First-principles data

formula	symmetry	system	theory	remark	electron effective mass m* [m0]	measured
SrTiO3 (strontium titanium oxide)	No. 38	-	AM05	-	0.57	SrTiO3 (Pm-3m): electron mass 1.5 mₑ (a cyclotron mass, at a low temperature, by quantum oscillations, on electron-doped single crystals)
LiSc2BiO6	No. 146	-2.25% biaxial strain in (0001), no Poisson relaxation	AM05	doubtful	1.37	-